Calculated properties

ordered In₀.₆Al₀.₄As (space group R3m), at 1 GPa; r2SCAN meta-GGA (remark: without LO-TO splitting); maximum zone-center phonon frequency (no LO-TO splitting): 373 1/cm
HfSn₂GeO₈ (space group C2/m); r2SCAN meta-GGA; mean bond length between the Sn site and its 6 nearest neighbours: 2.062 Å
ordered In₀.₇₅Ga₀.₂₅P₀.₅Sb₀.₅ (space group R3m), (0001) plane strained biaxially by +3.6%; r2SCAN meta-GGA; lowest zone-center optical phonon frequency (negative if imaginary): 33.15 1/cm
LaTiPt₂Al (space group I4̄m2); r2SCAN meta-GGA; room-temperature resistivity: 77.7 micro-ohm cm
Al₅N₂P₃ (space group R3m); HSE06 hybrid DFT; computed lowest direct bandgap: 0.636 eV
ordered CdS₀.₂Se₀.₆Te₀.₂ (space group R3m), uniaxial strain ∥ [112̄0]: +2.4%; Stillinger-Weber (force field) (remark: without LO-TO splitting); maximum zone-center phonon frequency (no LO-TO splitting): 349 1/cm
ordered CaSn₀.₅Ge₀.₅Se₂ (space group P2/m), (001) plane strained biaxially by -2.25%; DFT-LDA; E(ε) − E(0): 6.919 meV atom⁻¹; average of the two in-plane principal stresses (tension taken as positive): -2.070 GPa
ordered Sr₀.₂₅Ba₀.₇₅S (space group R3̄m); r2SCAN meta-GGA; computed bandgap energy: 2.60 eV
Cs2MgI4 (space group I4/mmm); GGA-PBEsol; electron effective mass: 0.43 m_0
Rb₃K₂AgBi₂ (space group R3̄m); HSE06 hybrid DFT; enthalpy of formation: -0.41 eV atom⁻¹
In3AlAsP3 (space group Pmm2); HISS; maximum phonon frequency at Γ (simulation cell): 416.8 1/cm; enthalpy of mixing ΔH_mix from the Pmm2 end members In₃AlP₄ and In₃AlAs₄: 4.339 meV atom⁻¹
Hf2Cu2Si2AsP (space group P4mm); LAK; DOS within ~0.2 eV of EF: 0.150 states/eV per atom
Ba₂N (dibarium nitride) (space group P4/nmm); optPBE-vdW; V/N: 44.4 A^3/atom [expt.: Ba2N (R-3m): volume = 35.03 Å³/atom (293 K, diffraction)]
ScHfSbO6 (space group P312); r2SCAN meta-GGA; V/N: 12.1 A^3/atom
Hf₂NbC₂ (space group R3̄m); PET-OMAD-S (machine-learned potential) (remark: without LO-TO splitting); maximum zone-center phonon frequency (no LO-TO splitting): 607 1/cm
TaMoC₂ (space group P6̄); HISS; computed bandgap energy: 0.00 eV
Sc₂Ni₂Ge (space group Immm), (010) plane strained biaxially by +2%; r2SCAN meta-GGA; lattice parameter along the a axis: 4.092 Å; b-axis length: 4.967 Å; c-axis length: 7.899 Å; density: 5.790 g/cm3; mean NN distance: 2.515 Å; minimum distance from Ni to its nearest neighbors: 2.355 Å
TiNbMoPt (space group F-43m), on the lattice of TiNbMoCo; PBEsol+SOC; DOS within ~0.2 eV of EF: 0.874 states/eV per atom
Pb₂MgS₃ (space group P3̄m1); HSE06 hybrid DFT; lowest zone-center optical phonon frequency (negative if imaginary): 45.94 1/cm
Rb₄SeSO₆ (space group P3m1); SevenNet-0 (machine-learned potential); elastic constant C44: 1.40 GPa; maximum phonon frequency at Γ (simulation cell): 861.4 1/cm; νH: 0.382; longitudinal wave velocity of the polycrystalline aggregate: 2.718 km/s; shear sound speed (polycrystalline): 1.187 km/s; Debye temperature from elastic wave velocities: 141.8 K
ordered KLiTe₀.₂₅Se₀.₇₅ (space group Pm); PET-OMAD-S (machine-learned potential); enthalpy of formation: -1.14 eV atom⁻¹
AgMg2GaSe4 (space group I-42m); WC; mh* (harmonic average over directions): 0.382 m_0
Hf₂PtNiGe₂ (space group P4̄m2); optB88-vdW; enthalpy of formation: -0.84 eV atom⁻¹
AgScZr₂ (space group P4mm); GGA-PBEsol; enthalpy of formation: -0.12 eV atom⁻¹
Na2LuScSeS3 (space group Pm); AM05; mh* (harmonic average over directions): 0.464 m_0
Hf₂TaAlC₄ (space group Pmmm); PET-OMAD-S (machine-learned potential) (remark: without LO-TO splitting); maximum zone-center phonon frequency (no LO-TO splitting): 731 1/cm
ordered PbS₀.₆Te₀.₄ (space group I4̄m2); r2SCAN meta-GGA (remark: doubtful); electron effective mass: 1.81 m_0
Ga4InAs5 (space group I-4m2); DFT-LDA (remark: without LO-TO splitting); maximum zone-center phonon frequency (no LO-TO splitting): 276 1/cm
LaCuAu₂ (space group I4/mmm); HSE06 hybrid DFT; lowest zone-center optical phonon frequency (negative if imaginary): 49.29 1/cm
Mg₆IrRh₂Cu₃ (space group C2/m), at 12 GPa; GGA-PBEsol; lowest zone-center optical phonon frequency (negative if imaginary): 66.25 1/cm
WRu5Al4 (space group P4/mmm); GGA-PBEsol; DOS within ~0.2 eV of EF: 0.728 states/eV per atom; Voigt–Reuss–Hill shear modulus: 111.8 GPa; polycrystalline Young's modulus (Hill): 289.5 GPa; elastic constant C11: 339.0 GPa; elastic constant C12: 167.8 GPa; elastic constant C13: 186.8 GPa
CSi₇ (space group R3m); vdW-DF2; DOS within ~0.2 eV of EF: 0.037 states/eV per atom